First-principles data

| compound | symmetry | system | method | remark | highest zone-center phonon frequency [cm-1] | lab value |
|---|---|---|---|---|---|---|
| Mn4Pd4Ge | I4/mmm, #139 | - | DFT (PBEsol) | not the ground state; without LO-TO splitting | 249 | - |
| Ir5Pt | Cmmm | - | HSE06 hybrid DFT | without LO-TO splitting | 207 | - |
| YZnSn2 | P4/nmm | +1% biaxial strain in the (001) plane | MACE-MPA-0 (machine-learned potential) | without LO-TO splitting | 163 | - |
| LuHAt2 | P63/mmc | - | r2SCAN+D3(BJ) | without LO-TO splitting | 873 | - |
| Mg2PtO4 | Pbam, #55 | - | MACE-MPA-0 (machine-learned potential) | without LO-TO splitting | 583 | - |
| ZnHg3Se4 | Amm2, #38 | - | AM05 | without LO-TO splitting | 191 | - |
| Rb2AuI | P4/mmm | - | WC | without LO-TO splitting | 92 | - |
| LuCuGe | P63/mmc | on the lattice of LuCuSi | PET-OMAD-S (machine-learned potential) | without LO-TO splitting | 267 | - |
| Mg4PdGa | I422, #97 | - | HSE06 hybrid DFT | without LO-TO splitting | 265 | - |
| SrCO3 | R3m | +1% uniaxial strain along [1-100] | BEEF-vdW | without LO-TO splitting | 1392 | unstrained SrCO3 (Pnma): highest zone-centre phonon = 1546 cm⁻¹ (298 K, Raman spectroscopy) |
| TiNb5 | Cmmm, #65 | P = 2.5 GPa | SevenNet-l3i5 (machine-learned potential) | without LO-TO splitting | 203 | - |
| HfTiCoNi | Amm2, #38 | at the lattice parameters of HfZrCoNi | r2SCAN meta-GGA | without LO-TO splitting | 211 | - |